First-principles data

Task: estimate the r2SCAN+rVV10 result for In3Zn4Mg6Te14 (No. 164).
Answer: volume 31 Å³ per atom

Q: What does r²SCAN give for the (101) surface of Bi3ScTa12O36 (Pm)?
A: The γ_surf is 0.9 J/m2.

Q: What does r²SCAN give for ZnRh2Fe (No. 123)?
A: The magnetic moment is 1.1 μ_B/atom.

Task: estimate the r2SCAN+U result for orthorhombic terbium chromite.
Answer: G-modulus 106 GPa and tensile modulus 271 GPa

Q: What does r2SCAN+U+rVV10 give for Ti4Ge7MoF32 (No. 1)?
A: The K_0 is 21 GPa.

Q: What does r2SCAN+rVV10 give for Cd2(NH3)F4 (R-3m)?
A: The volume is 11 Å³ per atom.

Task: estimate the r²SCAN result for TlIr8W (No. 63).
Answer: volume 16 Å³ per atom

Q: What does r²SCAN give for the (100) surface of TaNi4IrCuTe2 (C2/m) (no spin)?
A: The γ_surf is 0.2 J/m2.

Q: What does r2SCAN+rVV10 give for VAu3Te4 (No. 215)?
A: The volume is 29 Å³ per atom.

Task: estimate the r²SCAN result for Ni14Co19Lu15 (No. 160).
Answer: calculated density 10.95 g/cm3, formation energy ΔE_cp relative to the most competing phases 43 meV atom⁻¹, crystal binding energy relative to isolated atoms 4.86 eV per atom and N(E_F) 0.62 per eV per atom

Q: What does GGA-PBEsol give for Pd16Se7 (No. 217)?
A: The calculated density is 9.84 g/cm3, the formation energy ΔE_cp relative to the most competing phases is 113 meV atom⁻¹ and the N(E_F) is 0.45 per eV per atom.

Task: estimate the r²SCAN result for IrSnCl5(100) (No. 4).
Answer: γ_surf 0.0 J/m2

Q: What does r²SCAN give for InNb3O6 (P-62m)?
A: The G-modulus is 37 GPa and the tensile modulus is 97 GPa.

Task: estimate the HSE06, as a correction to r2SCAN+rVV10 result for WNb2Ti3O14(100) (No. 12).
Answer: HSE06-calculated ionization energy (IE) 9.85 eV and hybrid-functional (HSE06) electron affinity at the most stable facet 7.06 eV

Task: estimate the r²SCAN result for Li6Si2O7 (R-3).
Answer: volume 12 Å³ per atom
In experiments on Li6Si2O7 (P-421m), the volume is 9.68 Å³/atom (diffraction).

Task: estimate the r2SCAN+U+rVV10 result for MoSiO5 (P212121).
Answer: K_0 56 GPa